DFT results

[DFT (r2SCAN)] chalcopyrite As2SiZn: high-frequency dielectric constant ε∞ (r2SCAN) = 10.98 [expt.: electronic permittivity 10.308 (in the basal plane)]
[DFT (r2SCAN)] Sr2CO4 (Pnma): high-frequency dielectric constant ε∞ (r2SCAN) = 3.25
[DFT (r2SCAN)] α-O2Te (P41212, tetragonal): high-frequency dielectric constant ε∞ (r2SCAN) = 5.00 [expt.: electronic permittivity 5.38 (alpha, tetragonal paratellurite, single crystal, along c, 300 K, FT-IR reflectance)]
[DFT (r2SCAN)] KMo2O4F5 (Pmn21): high-frequency dielectric constant ε∞ (r2SCAN) = 2.81
[DFT (r2SCAN)] GeO32Ti12W2 (C2, monoclinic): high-frequency dielectric constant ε∞ (r2SCAN) = 6.27
[DFT (r2SCAN)] Al2Te4Zn (P-421m, tetragonal): high-frequency dielectric constant ε∞ (r2SCAN) = 7.32
[DFT (r2SCAN)] NaCaCuSi (Pmn21): high-frequency dielectric constant ε∞ (r2SCAN) = 21.88
[DFT (r2SCAN)] wulfenite (MoO4Pb): high-frequency dielectric constant ε∞ (r2SCAN) = 4.91